tetragonal Cs2HgO2 (I4/mmm, tetragonal), +1% biaxial strain in the (001) plane by PBE0@PBE => calculated electronic band gap 4.3 eV
triclinic AgSiF6 (P-1, triclinic) by PBE => formation energy -2.3 eV atom⁻¹
monoclinic TaTi3Si3Ge (Pm, monoclinic) by PET-OMat-S (machine-learned potential) => mean atomic volume 15 A^3/atom
cubic LiMo2O4 (Fd-3m, cubic) by SCAN => N(E) within ~0.4 eV of EF 0.454 states/eV per atom
orthorhombic HfTiGe2Si2 (F222, orthorhombic), -3% uniaxial strain along [100], other dimensions held by PBEsol => N(E) within ~0.2 eV of EF 0.346 states/eV per atom, longitudinal stress in uniaxial tension (+) or compression (−) -9.286 GPa
cubic TiPtSi (F-43m, cubic) by PW91 => calculated electronic band gap 0.9 eV
tetragonal SnCSi6 (P-42m, tetragonal), +1.5% uniaxial strain along [001] by SevenNet-l3i5 (machine-learned potential) => mean atomic volume 19 A^3/atom
B2 MgAu by LDA => formation energy -0.7 eV atom⁻¹
trigonal MnVP2 (P-3m1, trigonal) by PBEsol => formation energy -0.7 eV atom⁻¹
tetragonal MnFePd2 (P4/mmm, tetragonal) by r2SCAN (remark: not the ground state) => net spin moment 2.1 Bohr magnetons per atom
trigonal Sr3MgNb2O9 (P-3m1, trigonal), +1% uniaxial strain along [11-20] by WC (remark: doubtful: it includes the strain energy of another functional's geometry) => strain energy Es 2.275 meV/atom
cubic Cs2PdF6 (Fm-3m, cubic) by PBEsol (remark: doubtful) => hole effective mass (harmonic mean over directions) 5.712 m_0
Cu2InSn (P4/mmm) by PBEsol => calculated density 8.554 g/cm³, mean nearest-neighbour (NN) spacing 2.839 angstrom, lattice constant a 4.477 angstrom, c-axis lattice parameter 3.493 angstrom, mean bond length between the Cu site and its 12 nearest neighbours 2.948 angstrom
beta-Li2SO4 (P21/c, monoclinic), -0.75% uniaxial strain along [010] by r2SCAN+D3(BJ) => effective mass of electrons 0.63 m_0
rhombohedral YSc2In2N5 (R-3m, rhombohedral), -1% biaxial strain in the (0001) plane by PBE => lattice constant a 3.298 angstrom, c-axis lattice parameter 40.04 angstrom, calculated density 6.321 g/cm³, mean nearest-neighbour (NN) spacing 2.312 angstrom, shortest center-to-vertex distance in the N coordination polyhedron 2.270 angstrom, longest N–neighbour distance in the first coordination sphere 2.359 angstrom
orthorhombic Ba3ZrTi2O9 (Pmm2, orthorhombic), +2.4% biaxial strain in the (001) plane by r2SCAN => longest Zr–neighbour distance in the first coordination sphere 2.195 angstrom, out-of-plane strain ε⊥ for the (001) orientation -1.904 %
rhombohedral Cd2Ge2N3Br3 (R3, rhombohedral) by SevenNet-0 (machine-learned potential) => mean atomic volume 19 A^3/atom
orthorhombic SnS (Pnma, orthorhombic) by PBEsol => mean atomic volume 23 A^3/atom [expt.: volume = 24.54 Å³/atom (diffraction)]
tetragonal BaAl2HfO6 (P4/mmm, tetragonal) by r2SCAN => formation energy -3.1 eV atom⁻¹
cubic PbTiO3 by WC => calculated minimum vertical band gap 1.560 eV
WMo2S4TeSe, sheet, +1.5% biaxial strain in its plane by PBE0@PBE => calculated minimum vertical band gap 2.708 eV
orthorhombic Si2CO6 (C222, orthorhombic) by SevenNet-0+D3(BJ) (machine-learned potential) (remark: without LO-TO splitting) => highest phonon wavenumber at q = 0 (without LO–TO splitting) 1240 cm⁻¹
monoclinic CdZnGa4O8 (C2/m, monoclinic) by r2SCAN+D3(BJ) (remark: doubtful: it includes the strain energy of another functional's geometry) => formation energy -1.8 eV atom⁻¹
orthorhombic ordered Na0.25Rb0.75H (Pmmm, orthorhombic), -1% uniaxial strain along [010] by LDA => effective mass of electrons 0.44 m_0
tetragonal Pb2ZrTiO6 (P4mm, tetragonal) by PW91 (remark: doubtful: it includes the strain energy of another functional's geometry) => E − E(I4mm) -10.39 meV/atom
orthorhombic TiWCoAl (Pmmm, orthorhombic) by PET-OMat-S (machine-learned potential) => Hill-averaged shear modulus GH 59.72 GPa, Young's modulus E in the Hill approximation 160.5 GPa, Poisson's ratio (Voigt–Reuss–Hill average) 0.344, speed of sound (longitudinal, polycrystalline) 5.199 km/s, vt (polycrystal) 2.537 km/s, ΘD (elastic) 350.3 K
La2Au4AgPb (R-3m), -2% biaxial strain in the (10-10) plane by PBE => out-of-plane strain ε⊥ for the (10-10) orientation 3.650 %
hexagonal ordered Cd0.125Mg0.875 (P-6m2, hexagonal) by PET-OMat-S (machine-learned potential) => elastic constant C44 19.13 GPa, Poisson's ratio (Voigt–Reuss–Hill average) 0.260, speed of sound (longitudinal, polycrystalline) 4.817 km/s, vt (polycrystal) 2.742 km/s, ΘD (elastic) 322.5 K
trigonal ordered In0.5Al0.5Sb (P3m1, trigonal) by GW (G0W0 from PBE) => calculated minimum vertical band gap 1.050 eV
stannite Cu2CdSnSe4, +1% biaxial strain in the (001) plane by r2SCAN => strain energy Es 0.853 meV/atom, average in-plane stress (σxx + σyy)/2 (tensile > 0) 0.610 GPa
trigonal TiS2 (P-3m1, trigonal) by LDA => N(E) within ~0.2 eV of EF 0.206 states/eV per atom, mean Fermi velocity ⟨vF⟩ 3.565 10⁵ m/s
tetragonal ordered Sn0.25Si0.25Ge0.5 (P-4m2, tetragonal) by HSEsol (remark: doubtful: the step to a band edge, which was taken from another method's bands, may not hold here) => calculated electronic band gap 0.6 eV